Relaxed structures from a DFT study of Pb on Zn's site in ZnS (F-43m)

They can include metastable forms and reference structures, such as a clean host or a free molecule. Learned potentials proposed many of the starting structures, and made any amorphous part.

A periodic cell (PbS27Zn26, charge +2), relaxed in r2SCAN:
54
Lattice="-8.0852 0 8.0852 0 8.0852 8.0852 -8.0852 8.0852 0" pbc="T T T"
Zn -2.782 2.781 0.064
Zn -5.333 5.333 0.071
Zn -5.383 2.694 2.699
Zn -2.7 5.377 2.7
Zn -2.757 0.059 2.761
Zn -0.065 2.777 2.78
Zn -8.008 5.328 2.758
Zn -5.314 8.01 2.772
S -4.04 4.028 4.045
S -6.733 6.732 4.062
S -9.425 9.421 4.054
Zn -5.322 0.062 5.322
Zn -8.02 2.779 5.303
Zn -0.07 5.331 5.331
Zn -2.774 8.011 5.31
Zn -2.699 2.695 5.388
Zn -10.767 5.417 5.404
Zn -5.383 5.376 5.387
Zn -8.084 8.088 5.412
Zn -5.414 10.771 5.411
S -6.743 4.041 6.744
S -9.428 6.735 6.743
S -4.053 6.732 6.739
S -12.119 9.421 6.746
S -6.738 9.424 6.743
S -9.43 12.108 6.741
Zn -5.306 2.777 8.022
Zn -2.752 5.332 8.02
Pb -8.09 0.059 8.08
Zn -8.085 5.413 8.085
Zn -10.761 8.087 8.086
Zn -5.409 8.087 8.084
Zn -8.085 10.764 8.085
S -9.427 4.041 9.428
S -12.112 6.732 9.436
S -6.741 6.736 9.429
S -9.429 9.424 9.431
S -4.046 9.42 9.427
S -6.735 12.105 9.433
S -12.117 12.136 9.454
S -9.505 14.724 9.519
S -14.695 9.536 9.563
Zn -5.406 5.415 10.765
Zn -8.086 8.088 10.759
Zn -10.76 10.771 10.757
S -9.433 6.732 12.114
S -6.743 9.422 12.12
S -12.129 9.459 12.127
S -14.803 12.135 12.139
S -9.454 12.137 12.116
S -12.127 14.803 12.127
S -9.565 9.547 14.688
S -14.741 14.727 14.744
S -12.141 12.138 14.801

A periodic cell (PbS27Zn26), relaxed in r2SCAN:
54
Lattice="-8.0852 0 8.0852 0 8.0852 8.0852 -8.0852 8.0852 0" pbc="T T T"
Zn -2.704 2.712 0.015
Zn -5.394 2.729 2.675
Zn -0.022 2.73 2.716
Zn -8.094 5.35 2.746
Zn -2.764 0.037 2.755
S -4.042 4.054 4.036
S -6.743 6.74 4.033
S -9.438 9.439 4.043
Zn -5.308 0.042 5.303
Zn -8.048 2.72 5.364
Zn -2.685 2.723 5.385
Zn -5.39 5.41 5.379
Zn -8.088 8.094 5.387
Zn -2.704 8.07 5.368
S -6.727 4.055 6.728
S -9.43 6.734 6.73
S -4.042 6.736 6.737
S -12.112 9.443 6.719
S -6.736 9.431 6.735
S -9.424 12.148 6.736
Zn -5.351 2.738 8.05
Zn -13.404 5.338 8.066
Zn -2.756 5.344 8.079
Zn -8.081 5.4 8.08
Zn -10.775 8.092 8.073
Zn -5.391 8.092 8.085
Zn -8.083 10.789 8.078
Pb -8.022 15.986 8.099
S -9.431 4.048 9.428
S -12.125 6.734 9.417
S -6.729 6.731 9.431
S -9.425 9.43 9.424
S -4.049 9.442 9.434
S -12.132 12.099 9.44
S -6.741 12.155 9.415
S -14.646 9.625 9.592
S -9.711 14.601 9.693
Zn -10.78 5.401 10.77
Zn -13.442 8.08 10.801
Zn -8.075 8.09 10.77
Zn -10.777 10.773 10.782
Zn -13.471 13.467 10.776
S -9.421 6.731 12.117
S -12.111 9.413 12.13
S -6.719 9.442 12.106
S -14.804 12.094 12.108
S -9.43 12.091 12.145
S -12.118 14.789 12.121
Zn -8.08 5.337 13.402
Zn -13.464 10.771 13.466
Zn -10.773 13.466 13.471
S -14.519 14.572 14.506
S -9.55 9.571 14.685
S -12.096 12.087 14.807

A periodic cell (PbS27Zn26, charge +1, atomic moments summing to 0.7 μB), relaxed in r2SCAN with forces of up to 0.16 eV/Å left:
54
Lattice="-8.0852 0 8.0852 0 8.0852 8.0852 -8.0852 8.0852 0" pbc="T T T"
Zn -2.746 2.748 0.027
Zn -5.337 5.338 0.026
Zn -2.742 0.019 2.743
Zn -5.381 2.691 2.69
Zn -0.027 2.747 2.748
Zn -8.041 5.336 2.736
Zn -5.327 8.037 2.745
S -4.033 4.029 4.035
S -6.73 6.724 4.04
S -9.427 9.42 4.035
Zn -5.333 0.021 5.334
Zn -8.036 2.751 5.319
Zn -0.026 5.338 5.338
Zn -2.745 8.035 5.326
Zn -2.69 2.692 5.383
Zn -10.766 5.395 5.391
Zn -5.38 5.381 5.381
Zn -8.08 8.085 5.389
Zn -5.393 10.771 5.392
S -6.729 4.032 6.734
S -9.421 6.728 6.732
S -4.038 6.723 6.733
S -12.117 9.416 6.73
S -6.731 9.418 6.734
S -9.424 12.114 6.731
Zn -5.32 2.748 8.041
Zn -2.735 5.336 8.045
Pb -8.081 0.038 8.066
Zn -8.081 5.394 8.081
Zn -10.765 8.079 8.078
Zn -5.389 8.084 8.081
Zn -8.076 10.771 8.077
S -9.424 4.029 9.428
S -12.118 6.724 9.426
S -6.729 6.727 9.423
S -9.418 9.416 9.42
S -4.031 9.42 9.428
S -12.114 12.12 9.441
S -6.727 12.114 9.427
S -14.641 9.588 9.598
S -9.563 14.667 9.569
Zn -10.776 5.383 10.775
Zn -5.391 5.395 10.767
Zn -8.077 8.079 10.764
Zn -10.761 10.767 10.759
S -9.423 6.723 12.119
S -12.118 9.439 12.121
S -6.728 9.416 12.119
S -14.801 12.122 12.128
S -9.439 12.12 12.115
S -12.122 14.797 12.125
S -9.599 9.595 14.634
S -14.675 14.668 14.678
S -12.125 12.122 14.802

A periodic cell (PbS64Zn63, charge +2), relaxed in r2SCAN:
128
Lattice="-10.7802 0 10.7802 0 10.7802 10.7802 -10.7802 10.7802 0" pbc="T T T"
Zn -5.392 5.393 0.014
Zn -2.786 2.788 0.062
Zn -8.003 8.006 0.07
Zn -5.404 2.706 2.705
Zn -8.073 5.376 2.706
Zn -2.705 5.404 2.706
Zn -5.375 8.075 2.706
Zn -2.777 0.069 2.778
Zn -0.063 2.787 2.785
Zn -10.709 8.005 2.777
Zn -7.996 10.715 2.784
S -4.041 4.04 4.043
S -6.737 6.736 4.043
S -9.431 9.434 4.06
S -12.122 12.126 4.057
Zn -5.39 0.014 5.39
Zn -8.074 2.706 5.375
Zn -2.704 2.706 5.406
Zn -10.765 5.394 5.388
Zn -5.39 5.39 5.391
Zn -0.013 5.393 5.392
Zn -13.472 8.091 5.406
Zn -8.073 8.075 5.406
Zn -2.705 8.075 5.377
Zn -10.779 10.782 5.423
Zn -5.39 10.766 5.39
Zn -8.086 13.477 5.412
S -6.737 4.04 6.739
S -9.433 6.737 6.74
S -4.041 6.736 6.739
S -12.127 9.431 6.743
S -6.737 9.433 6.74
S -14.821 12.124 6.74
S -9.43 12.129 6.744
S -12.124 14.82 6.739
Zn -8.002 0.069 8.002
Zn -10.717 2.789 7.994
Zn -0.07 8.005 8.003
Zn -2.785 10.716 7.995
Zn -5.374 2.706 8.076
Zn -13.476 5.417 8.084
Zn -8.073 5.404 8.076
Zn -2.705 5.376 8.075
Zn -16.154 8.091 8.088
Zn -10.776 8.091 8.089
Zn -5.403 8.074 8.075
Zn -13.471 10.785 8.09
Zn -8.088 10.777 8.089
Zn -10.784 13.473 8.09
Zn -5.413 13.478 8.085
Zn -8.088 16.158 8.088
S -9.435 4.054 9.436
S -12.128 6.743 9.432
S -6.738 6.737 9.435
S -14.818 9.431 9.433
S -9.432 9.432 9.434
S -4.056 9.435 9.433
S -17.504 12.126 9.438
S -12.126 12.125 9.435
S -6.743 12.129 9.431
S -14.821 14.821 9.436
S -9.431 14.818 9.432
S -12.126 17.502 9.434
Zn -7.995 2.787 10.717
Zn -2.776 8.006 10.712
Pb -10.782 0.025 10.778
Zn -10.78 5.424 10.78
Zn -5.388 5.393 10.768
Zn -13.472 8.091 10.784
Zn -8.088 8.091 10.777
Zn -16.138 10.782 10.781
Zn -10.78 10.78 10.78
Zn -5.422 10.782 10.779
Zn -13.47 13.473 10.777
Zn -8.09 13.473 10.784
Zn -10.78 16.141 10.78
S -12.124 4.054 12.125
S -14.821 6.737 12.127
S -9.431 6.742 12.129
S -17.502 9.434 12.129
S -12.127 9.432 12.128
S -6.741 9.431 12.128
S -14.817 12.129 12.13
S -9.433 12.125 12.127
S -4.054 12.126 12.123
S -17.501 14.84 12.146
S -12.128 14.818 12.129
S -6.738 14.82 12.126
S -14.832 17.507 12.14
S -9.432 17.501 12.127
S -20.095 12.236 12.247
S -12.224 20.108 12.228
Zn -8.085 5.415 13.476
Zn -10.784 8.091 13.472
Zn -5.405 8.09 13.473
Zn -13.471 10.777 13.472
Zn -8.089 10.785 13.471
Zn -16.149 13.477 13.475
Zn -10.776 13.473 13.47
Zn -13.472 16.157 13.472
S -12.126 6.737 14.822
S -14.821 9.433 14.823
S -9.432 9.431 14.818
S -17.502 12.144 14.839
S -12.129 12.129 14.817
S -6.738 12.125 14.822
S -20.195 14.84 14.84
S -14.824 14.828 14.824
S -9.434 14.82 14.822
S -17.515 17.52 14.826
S -12.138 17.508 14.834
S -14.833 20.201 14.835
Zn -10.781 10.783 16.137
Zn -13.475 13.478 16.148
Zn -8.088 8.09 16.154
Zn -16.171 16.175 16.17
S -12.128 9.436 17.503
S -14.839 12.146 17.501
S -9.437 12.126 17.505
S -17.517 14.828 17.517
S -12.146 14.841 17.5
S -20.201 17.508 17.508
S -14.826 17.521 17.515
S -17.506 20.201 17.507
S -12.248 12.241 20.091
S -20.114 20.107 20.115
S -14.84 14.841 20.194
S -17.507 17.508 20.202

A periodic cell (PbS64Zn63), relaxed in r2SCAN with forces of up to 0.12 eV/Å left:
128
Lattice="-10.7802 0 10.7802 0 10.7802 10.7802 -10.7802 10.7802 0" pbc="T T T"
Zn -2.741 2.741 0.013
Zn -5.374 5.369 0.011
Zn -5.394 2.696 2.699
Zn -8.083 5.388 2.695
Zn -2.696 5.394 2.698
Zn -5.386 8.082 2.694
Zn -8.029 10.771 2.749
Zn -2.777 0.006 2.777
Zn -0.011 2.748 2.752
S -4.043 4.041 4.044
S -6.736 6.735 4.042
S -9.435 9.422 4.041
S -12.133 12.124 4.047
Zn -5.387 0.01 5.391
Zn -8.079 2.696 5.384
Zn -2.697 2.697 5.394
Zn -10.764 5.374 5.399
Zn -5.39 5.391 5.391
Zn -0.01 5.375 5.386
Zn -13.475 8.074 5.399
Zn -8.084 8.082 5.392
Zn -2.692 8.08 5.387
Zn -10.78 10.777 5.392
Zn -5.385 10.762 5.393
Zn -8.081 13.47 5.393
S -6.736 4.04 6.737
S -9.429 6.735 6.74
S -4.04 6.736 6.738
S -12.126 9.427 6.738
S -6.738 9.424 6.741
S -14.816 12.126 6.742
S -9.432 12.12 6.739
S -12.131 14.813 6.744
Zn -7.992 0.006 7.995
Zn -10.761 2.742 8.035
Zn -2.74 10.769 8.038
Zn -5.383 2.696 8.081
Zn -13.472 5.388 8.083
Zn -8.08 5.395 8.083
Zn -2.694 5.389 8.085
Zn -10.781 8.084 8.086
Zn -5.393 8.081 8.086
Zn -13.472 10.776 8.088
Zn -8.085 10.778 8.088
Zn -10.777 13.472 8.088
Zn -5.391 13.469 8.084
Zn -8.073 16.151 8.079
S -9.424 4.043 9.431
S -12.125 6.731 9.434
S -6.738 6.734 9.435
S -14.822 9.425 9.432
S -9.432 9.427 9.434
S -4.04 9.42 9.436
S -17.51 12.124 9.426
S -12.125 12.122 9.434
S -6.735 12.119 9.436
S -14.815 14.814 9.428
S -9.431 14.819 9.435
S -12.126 17.521 9.431
Zn -8.026 2.747 10.769
Zn -10.777 5.39 10.781
Zn -5.391 5.378 10.769
Zn -13.473 8.083 10.779
Zn -8.085 8.084 10.783
Zn -16.167 10.776 10.779
Zn -10.779 10.777 10.78
Zn -5.389 10.775 10.783
Zn -13.472 13.471 10.782
Zn -8.085 13.472 10.78
Zn -10.779 16.17 10.78
Zn -13.55 18.787 10.786
Pb -10.742 21.442 10.798
S -12.128 4.043 12.133
S -14.819 6.733 12.129
S -9.429 6.73 12.13
S -17.517 9.421 12.123
S -12.125 9.427 12.128
S -6.734 9.427 12.13
S -14.82 12.12 12.128
S -9.431 12.122 12.127
S -4.045 12.124 12.136
S -17.488 14.84 12.138
S -12.123 14.818 12.127
S -6.739 14.815 12.131
S -14.864 17.462 12.149
S -9.429 17.521 12.127
S -20.006 12.339 12.334
S -12.402 19.957 12.399
Zn -10.776 8.084 13.474
Zn -13.472 10.777 13.475
Zn -8.086 10.776 13.474
Zn -16.165 13.471 13.478
Zn -10.779 13.471 13.474
Zn -18.86 16.17 13.478
Zn -13.477 16.154 13.483
Zn -10.788 18.789 13.55
Zn -16.177 18.856 13.48
S -12.124 6.733 14.821
S -14.817 9.423 14.821
S -9.428 9.425 14.825
S -12.123 12.119 14.823
S -6.738 12.123 14.82
S -20.199 14.839 14.849
S -14.821 14.808 14.827
S -9.426 14.815 14.819
S -17.51 17.501 14.825
S -17.484 12.126 14.854
S -12.14 17.46 14.872
S -14.863 20.184 14.868
Zn -10.776 10.775 16.169
Zn -13.473 13.47 16.167
Zn -16.166 16.16 16.171
Zn -18.856 18.852 16.16
S -12.121 9.42 17.519
S -14.843 12.127 17.494
S -9.42 12.122 17.512
S -17.51 14.806 17.515
S -12.133 14.834 17.497
S -20.188 17.458 17.471
S -14.817 17.5 17.516
S -17.466 20.18 17.472
Zn -21.551 18.784 18.785
Zn -16.155 18.85 18.86
S -19.925 19.946 19.922
S -12.299 12.308 20.037
S -14.838 14.832 20.2
S -17.463 17.456 20.197
Zn -18.785 18.786 21.549

A periodic cell (PbS64Zn63, charge +1, atomic moments summing to 0.7 μB), relaxed in r2SCAN:
128
Lattice="-10.7802 0 10.7802 0 10.7802 10.7802 -10.7802 10.7802 0" pbc="T T T"
Zn -2.768 2.77 0.034
Zn -5.391 5.392 0.012
Zn -8.02 8.022 0.038
Zn -5.395 2.699 2.701
Zn -8.08 5.383 2.701
Zn -2.699 5.396 2.701
Zn -5.382 8.081 2.701
Zn -2.758 0.035 2.762
Zn -0.033 2.769 2.769
Zn -10.743 8.022 2.762
Zn -8.013 10.745 2.769
S -4.041 4.04 4.044
S -6.737 6.736 4.043
S -9.428 9.43 4.05
S -12.127 12.128 4.048
Zn -5.39 0.009 5.391
Zn -8.081 2.699 5.386
Zn -2.7 2.7 5.399
Zn -10.768 5.39 5.391
Zn -5.39 5.39 5.392
Zn -0.01 5.393 5.394
Zn -13.474 8.088 5.401
Zn -8.079 8.08 5.399
Zn -2.699 8.08 5.386
Zn -10.779 10.781 5.401
Zn -5.39 10.768 5.39
Zn -8.086 13.477 5.406
S -6.738 4.039 6.74
S -9.431 6.736 6.742
S -4.041 6.736 6.74
S -12.125 9.433 6.739
S -6.737 9.431 6.742
S -14.822 12.125 6.74
S -9.433 12.125 6.74
S -12.127 14.82 6.74
Zn -8.019 0.033 8.022
Zn -10.744 2.77 8.012
Zn -0.037 8.022 8.023
Zn -2.766 10.744 8.015
Zn -5.383 2.7 8.081
Zn -13.475 5.401 8.086
Zn -8.08 5.396 8.082
Zn -2.7 5.383 8.082
Zn -16.159 8.088 8.086
Zn -10.78 8.088 8.089
Zn -5.396 8.08 8.082
Zn -13.473 10.782 8.089
Zn -8.087 10.781 8.09
Zn -10.781 13.473 8.089
Zn -5.399 13.476 8.086
Zn -8.087 16.161 8.087
S -9.431 4.043 9.434
S -12.126 6.733 9.435
S -6.738 6.736 9.433
S -14.823 9.434 9.437
S -9.432 9.431 9.434
S -4.045 9.43 9.431
S -17.514 12.128 9.434
S -12.126 12.125 9.435
S -6.733 12.125 9.435
S -14.821 14.819 9.434
S -9.434 14.822 9.437
S -12.13 17.512 9.433
Zn -8.011 2.769 10.748
Zn -2.758 8.022 10.746
Pb -10.784 0.025 10.769
Zn -10.779 5.4 10.781
Zn -5.387 5.392 10.771
Zn -13.472 8.088 10.781
Zn -8.087 8.088 10.78
Zn -16.162 10.782 10.781
Zn -10.78 10.78 10.782
Zn -5.397 10.78 10.781
Zn -13.472 13.473 10.78
Zn -8.087 13.473 10.781
Zn -10.78 16.163 10.781
S -12.127 4.044 12.129
S -14.819 6.736 12.13
S -9.434 6.736 12.127
S -17.513 9.431 12.132
S -12.127 9.431 12.129
S -6.736 9.433 12.127
S -14.822 12.124 12.127
S -9.432 12.126 12.129
S -4.044 12.128 12.128
S -17.494 14.845 12.142
S -12.125 14.821 12.127
S -6.737 14.818 12.13
S -14.839 17.499 12.137
S -9.431 17.512 12.131
S -20.034 12.302 12.308
S -12.287 20.048 12.291
Zn -8.084 5.405 13.477
Zn -10.781 8.088 13.474
Zn -5.399 8.088 13.475
Zn -13.471 10.781 13.474
Zn -8.087 10.782 13.474
Zn -16.155 13.477 13.476
Zn -10.78 13.472 13.474
Zn -13.473 16.161 13.474
S -12.128 6.737 14.823
S -14.818 9.43 14.823
S -9.435 9.433 14.825
S -17.494 12.141 14.847
S -12.126 12.125 14.828
S -6.738 12.127 14.823
S -20.2 14.845 14.848
S -14.82 14.822 14.826
S -9.431 14.817 14.823
S -17.517 17.519 14.825
S -12.136 17.497 14.843
S -14.84 20.203 14.842
Zn -8.087 8.088 16.162
Zn -10.78 10.781 16.164
Zn -13.474 13.475 16.162
Zn -16.17 16.172 16.171
S -12.13 9.431 17.516
S -14.844 12.135 17.497
S -9.432 12.127 17.517
S -17.515 14.823 17.521
S -12.138 14.844 17.496
S -20.204 17.5 17.503
S -14.822 17.516 17.519
S -17.5 20.203 17.502
S -12.31 12.309 20.029
S -20.05 20.046 20.052
S -14.846 14.845 20.204
S -17.499 17.499 20.204

A periodic cell (PbS27Zn26), relaxed in r2SCAN with forces of up to 0.11 eV/Å left:
54
Lattice="-8.0852 0 8.0852 0 8.0852 8.0852 -8.0852 8.0852 0" pbc="T T T"
Zn -2.733 2.74 0.021
Zn -5.407 2.731 2.676
Zn -0.043 2.748 2.723
Zn -2.773 0.039 2.755
S -4.054 4.062 4.029
S -6.753 6.754 4.024
S -9.454 9.448 4.044
Zn -5.333 0.039 5.32
Zn -8.061 2.741 5.352
Zn -2.701 2.734 5.383
Zn -5.397 5.428 5.368
Zn -8.1 8.101 5.383
S -6.736 4.064 6.719
S -9.44 6.735 6.728
S -4.048 6.745 6.733
S -12.129 9.45 6.719
S -6.745 9.428 6.736
S -9.435 12.148 6.736
Zn -5.364 2.753 8.046
Zn -13.43 5.358 8.07
Zn -8.088 5.405 8.078
Zn -2.764 5.354 8.078
Zn -10.785 8.102 8.069
Zn -5.397 8.094 8.086
Zn -8.093 10.79 8.078
Pb -8.085 16.07 8.093
S -9.446 4.061 9.428
S -6.734 6.728 9.435
S -12.142 6.754 9.415
S -9.432 9.427 9.427
S -4.058 9.446 9.435
S -12.14 12.11 9.437
S -6.753 12.152 9.417
S -14.661 9.646 9.594
S -9.704 14.613 9.675
Zn -10.798 5.423 10.765
Zn -13.459 8.105 10.793
Zn -8.08 8.093 10.774
Zn -10.782 10.783 10.776
Zn -8.1 13.447 10.819
Zn -13.476 13.47 10.782
S -9.437 6.742 12.119
S -12.131 9.435 12.121
S -6.731 9.446 12.114
S -14.823 12.106 12.115
S -9.438 12.111 12.13
S -12.129 14.801 12.128
Zn -8.094 5.352 13.411
Zn -10.815 8.09 13.436
Zn -13.478 10.781 13.47
Zn -10.782 13.469 13.471
S -9.604 9.621 14.649
S -14.576 14.606 14.552
S -12.122 12.108 14.812

A periodic cell (PbS27Zn26, charge +2), relaxed in HSE06 with forces of up to 0.12 eV/Å left:
54
Lattice="-8.0852 0 8.0852 0 8.0852 8.0852 -8.0852 8.0852 0" pbc="T T T"
Zn -2.78 2.779 0.063
Zn -5.333 5.332 0.071
Zn -5.382 2.693 2.7
Zn -2.699 5.377 2.7
Zn -2.758 0.061 2.761
Zn -0.064 2.775 2.778
Zn -8.01 5.33 2.756
Zn -5.315 8.011 2.771
S -4.04 4.029 4.045
S -6.734 6.732 4.062
S -9.424 9.422 4.054
Zn -5.324 0.063 5.324
Zn -8.02 2.778 5.305
Zn -0.07 5.331 5.332
Zn -2.774 8.012 5.311
Zn -2.699 2.694 5.387
Zn -10.767 5.417 5.403
Zn -5.383 5.376 5.388
Zn -8.084 8.086 5.413
Zn -5.413 10.773 5.41
S -6.743 4.041 6.745
S -9.429 6.735 6.742
S -4.054 6.734 6.74
S -12.118 9.421 6.747
S -6.738 9.425 6.742
S -9.43 12.107 6.741
Zn -5.308 2.775 8.024
Zn -2.752 5.331 8.019
Pb -8.09 0.053 8.08
Zn -8.085 5.414 8.085
Zn -10.759 8.086 8.086
Zn -5.41 8.086 8.084
Zn -8.085 10.761 8.085
S -9.426 4.042 9.427
S -12.112 6.733 9.435
S -6.74 6.736 9.43
S -9.43 9.426 9.431
S -4.048 9.421 9.426
S -6.736 12.105 9.433
S -14.709 9.525 9.549
S -12.118 12.136 9.455
S -9.499 14.735 9.51
Zn -5.404 5.415 10.766
Zn -8.086 8.087 10.758
Zn -10.76 10.772 10.758
S -9.432 6.734 12.114
S -6.744 9.422 12.119
S -12.129 9.46 12.127
S -14.801 12.136 12.138
S -9.454 12.138 12.117
S -12.127 14.805 12.128
S -9.551 9.535 14.701
S -12.139 12.139 14.8
S -14.749 14.736 14.752

A periodic cell (PbS27Zn26, charge +1, net moment 1 μB), relaxed in HSE06 with forces of up to 0.20 eV/Å left:
54
Lattice="-8.0852 0 8.0852 0 8.0852 8.0852 -8.0852 8.0852 0" pbc="T T T"
Zn -2.753 2.754 0.035
Zn -5.335 5.336 0.034
Zn -2.741 0.027 2.743
Zn -5.376 2.689 2.69
Zn -8.036 5.34 2.732
Zn -2.691 5.375 2.692
Zn -5.329 8.03 2.74
Zn -0.033 2.751 2.75
S -4.037 4.029 4.041
S -6.731 6.727 4.048
S -9.42 9.416 4.044
Zn -5.324 0.025 5.325
Zn -8.037 2.754 5.315
Zn -0.032 5.333 5.333
Zn -2.745 8.031 5.323
Zn -2.69 2.689 5.38
Zn -10.765 5.393 5.389
Zn -5.38 5.382 5.384
Zn -8.079 8.081 5.4
Zn -5.39 10.769 5.39
S -6.731 4.034 6.732
S -9.425 6.723 6.732
S -4.041 6.728 6.734
S -12.116 9.42 6.733
S -6.727 9.423 6.73
S -9.424 12.106 6.733
Zn -5.318 2.753 8.042
Zn -2.735 5.335 8.041
Pb -8.085 0.031 8.09
Zn -8.074 5.4 8.076
Zn -10.759 8.083 8.075
Zn -5.398 8.08 8.077
Zn -8.078 10.761 8.077
S -9.419 4.04 9.42
S -12.105 6.726 9.424
S -6.729 6.726 9.428
S -9.426 9.422 9.428
S -4.041 9.414 9.422
S -12.11 12.122 9.444
S -6.73 12.104 9.426
S -14.649 9.588 9.594
S -9.564 14.674 9.566
Zn -5.39 5.391 10.765
Zn -8.076 8.083 10.759
Zn -10.764 10.768 10.766
S -9.422 6.726 12.109
S -12.122 9.434 12.118
S -6.728 9.419 12.115
S -14.798 12.12 12.127
S -9.438 12.126 12.111
S -12.117 14.792 12.118
S -9.599 9.595 14.643
S -14.675 14.672 14.676
S -12.127 12.124 14.801

A periodic cell (PbS27Zn26, charge +2), relaxed in DD-RSH-CAM with forces of up to 0.16 eV/Å left:
54
Lattice="-8.0852 0 8.0852 0 8.0852 8.0852 -8.0852 8.0852 0" pbc="T T T"
Zn -2.78 2.778 0.061
Zn -5.334 5.333 0.07
Zn -5.382 2.69 2.7
Zn -2.697 5.375 2.699
Zn -2.757 0.06 2.76
Zn -0.062 2.774 2.777
Zn -8.011 5.331 2.755
Zn -5.316 8.011 2.77
S -4.04 4.03 4.045
S -6.735 6.734 4.062
S -9.423 9.421 4.054
Zn -5.325 0.061 5.325
Zn -8.022 2.777 5.305
Zn -0.069 5.331 5.332
Zn -2.773 8.012 5.311
Zn -2.699 2.691 5.388
Zn -10.767 5.416 5.403
Zn -5.384 5.375 5.39
Zn -8.084 8.085 5.414
Zn -5.413 10.772 5.41
S -6.745 4.041 6.747
S -9.429 6.736 6.742
S -4.054 6.735 6.741
S -12.119 9.421 6.748
S -6.738 9.426 6.741
S -9.429 12.107 6.742
Zn -5.308 2.774 8.025
Zn -2.751 5.331 8.02
Pb -8.09 0.055 8.08
Zn -8.085 5.414 8.085
Zn -10.758 8.085 8.086
Zn -5.411 8.085 8.085
Zn -8.085 10.759 8.086
S -9.424 4.041 9.425
S -12.111 6.734 9.434
S -6.74 6.736 9.43
S -9.43 9.426 9.431
S -4.048 9.42 9.425
S -6.737 12.105 9.432
S -14.716 9.52 9.542
S -12.118 12.138 9.457
S -9.493 14.743 9.504
Zn -5.404 5.414 10.766
Zn -8.086 8.086 10.757
Zn -10.76 10.772 10.758
S -9.431 6.736 12.113
S -6.745 9.421 12.119
S -12.129 9.463 12.126
S -14.799 12.138 12.138
S -9.457 12.14 12.117
S -12.127 14.804 12.128
S -9.544 9.53 14.709
S -12.139 12.14 14.798
S -14.755 14.744 14.758

A periodic cell (PbS27Zn26, charge +1, net moment 1 μB), relaxed in DD-RSH-CAM:
54
Lattice="-8.0852 0 8.0852 0 8.0852 8.0852 -8.0852 8.0852 0" pbc="T T T"
Zn -2.754 2.754 0.032
Zn -5.335 5.335 0.031
Zn -2.744 0.025 2.746
Zn -5.378 2.688 2.69
Zn -8.037 5.335 2.736
Zn -2.689 5.378 2.69
Zn -5.326 8.032 2.744
Zn -0.031 2.752 2.754
S -4.034 4.029 4.036
S -6.73 6.727 4.046
S -9.423 9.419 4.041
Zn -5.326 0.025 5.327
Zn -8.035 2.753 5.316
Zn -0.031 5.333 5.335
Zn -2.746 8.031 5.324
Zn -10.762 5.394 5.392
Zn -5.379 5.378 5.382
Zn -8.078 8.08 5.395
Zn -10.775 10.773 5.381
Zn -5.392 10.765 5.393
S -6.731 4.037 6.734
S -9.422 6.729 6.733
S -4.042 6.727 6.734
S -12.115 9.418 6.733
S -6.731 9.42 6.734
S -9.424 12.109 6.733
Zn -5.317 2.752 8.04
Zn -2.736 5.332 8.041
Pb -8.081 0.035 8.071
Zn -8.077 5.396 8.078
Zn -10.76 8.079 8.077
Zn -5.394 8.08 8.079
Zn -8.077 10.763 8.078
S -9.422 4.036 9.424
S -12.111 6.726 9.425
S -6.731 6.729 9.423
S -9.422 9.42 9.424
S -4.038 9.419 9.425
S -12.112 12.123 9.447
S -6.729 12.108 9.426
S -14.653 9.585 9.588
S -9.561 14.677 9.563
Zn -5.392 5.393 10.764
Zn -8.077 8.079 10.76
Zn -10.762 10.765 10.763
S -9.422 6.726 12.112
S -12.12 9.44 12.12
S -6.73 9.418 12.116
S -14.794 12.124 12.129
S -9.443 12.124 12.113
S -12.119 14.789 12.122
S -9.591 9.59 14.648
S -14.681 14.68 14.681
S -12.128 12.125 14.795

A periodic cell (PbS27Zn26), relaxed in DD-RSH-CAM:
54
Lattice="-8.0852 0 8.0852 0 8.0852 8.0852 -8.0852 8.0852 0" pbc="T T T"
Zn -2.697 2.708 0.021
Zn -5.399 2.734 2.674
Zn -0.028 2.73 2.713
Zn -2.768 0.049 2.759
S -4.04 4.056 4.033
S -6.745 6.744 4.026
S -9.438 9.445 4.048
Zn -5.305 0.047 5.297
Zn -8.05 2.713 5.37
Zn -2.684 2.728 5.389
Zn -5.389 5.413 5.374
Zn -8.088 8.092 5.386
Zn -2.7 8.072 5.371
S -6.727 4.058 6.724
S -9.429 6.734 6.729
S -4.041 6.738 6.736
S -12.11 9.445 6.722
S -6.739 9.43 6.737
S -9.422 12.156 6.737
Zn -5.354 2.737 8.046
Zn -2.759 5.343 8.08
Zn -8.08 5.4 8.079
Zn -10.773 8.092 8.071
Zn -5.391 8.09 8.084
Zn -8.083 10.792 8.076
Pb -8.015 15.956 8.117
S -9.434 4.057 9.43
S -12.131 6.741 9.413
S -6.728 6.731 9.43
S -9.421 9.429 9.42
S -4.056 9.447 9.432
S -12.135 12.094 9.443
S -6.744 12.163 9.412
S -14.668 9.612 9.571
S -9.717 14.606 9.696
Zn -10.783 5.412 10.769
Zn -13.44 8.086 10.801
Zn -8.074 8.089 10.768
Zn -10.773 10.768 10.778
Zn -8.099 13.431 10.834
Zn -13.47 13.464 10.776
S -9.42 6.736 12.117
S -12.108 9.417 12.133
S -6.724 9.446 12.103
S -14.803 12.086 12.102
S -9.433 12.084 12.149
S -12.114 14.787 12.117
Zn -8.077 5.338 13.397
Zn -13.466 10.767 13.467
Zn -10.772 13.464 13.47
S -14.525 14.587 14.508
S -9.517 9.538 14.722
S -12.087 12.076 14.806
Zn -13.402 13.423 16.143
